- Ti2CoPt2Si4 (P-3m1): hybrid DFT (HSE06) electronic density of states near the Fermi level (within about 0.2 eV) 0.516 states/eV per atom, Hill shear modulus 41.08 GPa, VRH Young's modulus 114.3 GPa, stiffness matrix element C11 255.1 GPa, stiffness matrix element C12 151.1 GPa, stiffness matrix element C13 141.0 GPa
- ordered Cd$_{0.5}$Hg$_{0.5}$S (P2$_1$): Stillinger-Weber (force field) cell volume per atom 25.0 Å^3/atom
- CuMnO2 (P-1): SevenNet-0 (machine-learned potential) cell volume per atom 12.2 Å^3/atom; vs experimental value: CuMnO2 (C2/m): volume 11.38 Å³/atom (diffraction)
- ordered Mg$_{0.25}$Hg$_{0.75}$S (R3m), +1% [1$\bar{1}$00] uniaxial strain: TM strain energy 0.261 meV per atom, applied uniaxial stress (σ > 0 for tension) 0.343 GPa
- NbBiSn$_2$O$_6$ (R3), +3% [11$\bar{2}$0] uniaxial strain: GW (G0W0 from r2SCAN) theoretical band-gap energy 3.03 eV
- CuSn$_6$TeSe (P$\bar{6}$): SevenNet-l3i5 (machine-learned potential) (remark: without LO-TO splitting) maximum zone-center phonon frequency (no LO-TO splitting) 140 cm⁻¹
- VCoO$_4$ (P2/c): PBEsol+DMFT largest paramagnetic-state d-shell local moment at long times 0.083 μB, instantaneous d-shell moment (maximum over sites) 1.388 μB
- BiCuTe (C2/c): r2SCAN+SOC (remark: doubtful: it includes the strain energy of another functional's geometry) ΔE$_f$ 0.01 eV atom⁻¹
- L12 GaFe$_3$, uud state: hybrid DFT (HSE06) net spin moment 0.87 μB/atom
- TmAgTe2 (R-3m): MACE-MPA-0 (machine-learned potential) ΔE$_f$ -0.84 eV atom⁻¹
- RuZrSi (P$\bar{6}$2m): DFT (r2SCAN) lattice constant a 6.680 Å, lattice constant c 3.697 Å, mass density 7.683 g/cc, average nearest-neighbour interatomic distance 2.579 Å, distance from zirconium to the closest atom in its first coordination shell 2.731 Å, d$_{max}$ from Zr to its first coordination shell 3.038 Å; vs experimental value: a = 6.684, c = 3.672 Å
- C5H5Br5 (P21/c): rVV10 (remark: without LO-TO splitting) maximum zone-center phonon frequency (no LO-TO splitting) 3068 cm⁻¹
- C$_{20}$H$_{16}$Br$_2$ (P$\bar{1}$), (001) biaxial strain, ε = -0.75%: r2SCAN+rVV10 theoretical band-gap energy 3.20 eV
- AuK$_2$Rb$_2$Br$_2$Cl (P2/m), (001) biaxial strain, ε = +2.4%: DFT-PBEsol direction-averaged in-plane stress σ$_{ip}$ (positive for tension) 0.406 GPa
- C6H4BrNO (P21), at 1 GPa: DD-RSH-CAM theoretical E$_g$ (direct) 3.835 eV
- M'-LuTaO4 (P2/c), +1.5% biaxial strain in the (010) plane, other dimensions held: DFT (r2SCAN) electron effective mass m* 2.13 m_0
- rhombohedral silver bismuth diselenide, at 1.5 GPa: DFT (LDA) median of the optical transition energies 2.164 eV
- SnBa$_3$O$_4$ (Amm2): hybrid DFT (HSE06) (remark: doubtful: two programs disagree under PBEsol) lattice constant a 5.236 Å
- C$_{18}$H$_{10}$Cl$_2$O$_2$S$_2$ (P$\bar{1}$), at 3 GPa: evGW0@r2SCAN theoretical band-gap energy 2.76 eV; vs experimental value: C18H10Cl2O2S2 (P-1) at ambient pressure: optical gap 2.08 eV (295 K, optical spectroscopy)
- C$_4$H$_6$O$_2$S$_2$ (P$\bar{1}$): r2SCAN+rVV10 theoretical band-gap energy 2.70 eV
- ZnAg$_2$SiSe$_2$Te$_2$ (C2): DFT (r2SCAN) cell volume per atom 26.9 Å^3/atom
- Ga$_3$LiCa (I$\bar{4}$m2), -4.5% strain along the [100] axis, no transverse cell relaxation: DFT (r2SCAN) electronic density of states near the Fermi level (within about 0.2 eV) 0.333 states/eV per atom, strain energy 12.78 meV per atom, applied uniaxial stress (σ > 0 for tension) -4.610 GPa
- YRu2GeP (I4mm): vdW-DF2 (remark: doubtful: it includes the strain energy of another functional's geometry) ΔE$_f$ -0.61 eV atom⁻¹
- CsH2O8P2Sc (P2_1/c), ε_[100] = +3%, uniaxial: DFT (r2SCAN) cell volume per atom 13.1 Å^3/atom; vs experimental value: unstrained CsH2O8P2Sc (P21/c): volume 12.88 Å³/atom (295 K, diffraction)